According to HSE06 hybrid DFT, TaGeAs in P3_212, trigonal has a density of states within about 0.4 eV of the Fermi level of 0.358 states/eV per atom, a shear modulus (Hill average) of 84.36 GPa, a Young's modulus (Hill average) of 215.4 GPa, a highest zone-centre vibration of the computed cell of 242.0 cm⁻¹, an energy of mixing from TaGe2 and TaAs2 in the P6222 structure of 5.882 meV/atom and a Poisson's ratio (Hill average) of 0.277.
According to DFT (PBEsol), LiTaPtZn in F-43m, cubic has a hole mass (harmonic mean over directions) of 0.310 m_e, a shear modulus (Hill average) of 79.70 GPa, a Young's modulus (Hill average) of 207.7 GPa, an elastic constant C11 of 225.1 GPa and an elastic constant C12 of 151.4 GPa.
According to r2SCAN meta-GGA, BaLu2Se3 in P-3m1 has an elastic constant C33 of 95.68 GPa, an elastic constant C44 of 56.01 GPa, a Poisson's ratio (Hill average) of 0.271, a longitudinal speed of sound in a polycrystal of 3.850 km/s, a transverse speed of sound in a polycrystal of 2.159 km/s and an elastic Debye temperature of 242.0 K.
At the r2SCAN meta-GGA level, V2Mo in Fmmm shows a lattice constant a of 3.054 Å, a lattice constant b of 4.401 Å, a lattice constant c of 12.52 Å, a density of 7.808 g/cm³ and a mean distance to the nearest neighbour of 2.551 Å.
At the r2SCAN meta-GGA level, Ga4NAs2Sb in I-42m (at 1.5 GPa) (remark: without LO-TO splitting) shows a top optical phonon of 539 cm-1.
At the HISS level, Cd2Sn2As2BiSb in C2 shows a computed smallest direct gap of 0.233 eV.
At the DFT (PBEsol) level, Ge3Sn2SeTe4 in I4mm, tetragonal shows a lowest optical phonon at the zone centre (negative if imaginary) of -103.5 cm⁻¹.
At the r²SCAN+rVV10 level, TiSiO4 in I4_1md, tetragonal shows a mean electron mass of 2.20 m_e.
According to revTPSS, CaWO4 in P2/c, monoclinic has a computed smallest direct gap of 3.691 eV.
At the HSE06 hybrid DFT level, Sc3In2Al2N7 in R-3m, rhombohedral ((0001)-plane biaxial strain: -1%) (remark: without LO-TO splitting) shows a top optical phonon of 749 cm-1.
Measurements on Al0.2Ga0.8N (alloy, P63mc) find a band gap of 3.81 eV (film, photoluminescence peak). At the DD-r²SCANH level, Ga4AlN5 in I-4m2, tetragonal shows a computed band gap of 4.00 eV.
At the N12 level, GaAl4P5 in Imm2, orthorhombic (remark: doubtful) shows a mean electron mass of 0.34 m_e.